Simulation summary

## PbCl2 (space group #225)
GW (G0W0 from PBE) results
calculated smallest direct gap: 5.470 eV
observed: PbCl2 (orthorhombic, Pnma): band gap = 4.88 eV (298 K)

## TiGeSi (space group #43), uniaxial strain ε = +0.5% along [010]
MACE-MPA-0 (machine-learned potential) results
volume: 15 Å³/atom

## BaCo2Bi2O (space group P4/mmm), -0.75% biaxial strain in the (001) plane
MACE-MPA-0 (machine-learned potential) results
volume: 25 Å³/atom

## SnZn2Te3 (space group #139)
PBE+rVV10L results
remark: doubtful: it includes the strain energy of another functional's geometry
energy of formation: -0.2 eV/atom

## InGa2P3 (space group #8)
DFT-PBEsol results
hole mass (harmonic mean over directions): 0.234 m_e

## CsKF2 (space group #123), with the lattice vectors of CsRbF2
DFT-PBE results
mean distance to the nearest neighbour: 2.972 Å
mean distance from the K site to its 6 nearest neighbours: 2.975 Å

## cubic LaAlO3, -1% equibiaxial strain in (111)
PET-OMat-S (machine-learned potential) results
volume: 11 Å³/atom
observed: unstrained LaAlO3 (Pm-3m): volume = 11.11 Å³/atom (diffraction)

## HgSnSTe (space group P4/mmm)
DFT (LDA) results
density of states within about 0.2 eV of the Fermi level: 0.375 states/eV per atom
mean Fermi velocity: 7.074 10⁵ m/s